| crystal | space group | system | experiment | method | remark | volume [Å^3/atom] |
|---|---|---|---|---|---|---|
| TiRu5 | P-62m | - | - | HSE06 | - | 14 |
| titanium tantalum palladium germanide Ti2TaPd3Ge3 | Amm2, orthorhombic | - | - | BEEF-vdW | - | 16 |
| intermetallic NbRu3 | P6_3/mmc, hexagonal | - | - | MACE-MPA-0 (machine-learned potential) | - | 15 |
| ordered InP0.8Sb0.2 | Cm, monoclinic | +2% uniaxial deformation along [100] | - | PET-OMAD-S+D3(BJ) (machine-learned potential) | - | 26 |
| MgTlInSnS4 | I222, orthorhombic | - | - | rev-vdW-DF2 | - | 25 |
| Ta3PdZn2 | P4/mmm | - | - | r²SCAN | - | 16 |
| intermetallic BaPt2Sn2 | I4/mmm, tetragonal | - | - | SevenNet-l3i5 (machine-learned potential) | - | 26 |
| manganese palladium bismuth antimonide Mn4Pd4BiSb3 | P-43m, cubic | - | - | r²SCAN | - | 20 |
| B2AsP | P-4m2, tetragonal | superlattice, 1/1 stacking | - | GGA-PBEsol | - | 13 |
| cesium cadmium sulfide Cs2CdS2 | Ibam, orthorhombic | (010) biaxial strain, ε = -1.6% | - | r²SCAN | - | 35 |
| Cu2InAlOSe3 | P1 | - | - | MACE-MPA-0+D3(BJ) (machine-learned potential) | - | 20 |
| molybdenum aluminum silicide MoAlSi | P3_212, trigonal | - | - | r²SCAN | - | 14 |
| Zn4S2SeTe | R3m, rhombohedral | - | - | LDA+U | - | 21 |
| intermetallic TiCu2Al | Fm-3m, cubic | +3% uniaxial deformation along [110] | unstrained TiCu2Al (Fm-3m): volume 13.66 Å³/atom (diffraction) | EAM (force field) | - | 15 |
| ZnRh2 | Fd-3m | - | - | r²SCAN | - | 15 |
| intermetallic Nb8Sn | Fmmm, orthorhombic | - | - | SevenNet-l3i5 (machine-learned potential) | - | 19 |
| Cu4Zn2Si2Se5S3 | P1, triclinic | - | - | r²SCAN | - | 20 |
| intermetallic RhIr2Al3 | P4/mmm, tetragonal | - | - | r²SCAN | - | 13 |
| lead strontium oxide Pb3SrO4 | Cmmm, orthorhombic | - | - | MS0 | - | 18 |
| MnFeNi4Cu2N2 | I4/mmm, tetragonal | - | - | r²SCAN | not the ground state | 11 |
| GeH3Cl | Cmc2_1, orthorhombic | - | - | rev-vdW-DF2 | - | 16 |
| hafnium nitride Hf2N | Pnnm, orthorhombic | - | - | SevenNet-0 (machine-learned potential) | - | 15 |
| ordered CdSe0.4Te0.6 | R3m, rhombohedral | - | - | LDA | - | 30 |
| La4Sc4SeS | C2/m, monoclinic | - | - | r²SCAN | - | 28 |
| intermetallic TiPdAl | P6_3/mmc, hexagonal | - | - | SCAN+rVV10 | - | 15 |
| strontium cadmium bismuth fluoride SrCdBiF | P4/nmm, tetragonal | +1% uniaxial deformation along [110] | - | GGA-PBEsol | - | 24 |
| B1 SrSe | - | (001) biaxial strain, ε = -3.6% | unstrained SrSe (Fm-3m): volume 30.23 Å³/atom (diffraction) | r²SCAN+D3(BJ) | - | 28 |
| magnesium zinc oxide MgZn5O6 | P-3m1, trigonal | - | - | AM05+U | - | 9 |
| B4NP2Sb | P3m1 | - | - | GGA-PBEsol | - | 12 |
| scandium bismuth sulfide ScBiS3 | R3c, rhombohedral | -0.8% uniaxial deformation along [1-100] | - | GGA-PBEsol | - | 23 |
| rock-salt CaO | - | (111) biaxial strain, ε = -0.8% | unstrained CaO (Fm-3m): volume 13.95 Å³/atom (298 K, diffraction) | LDA | - | 13 |
| Ta2TiSi3C6 | P3m1, trigonal | - | - | MACE-MPA-0 (machine-learned potential) | - | 12 |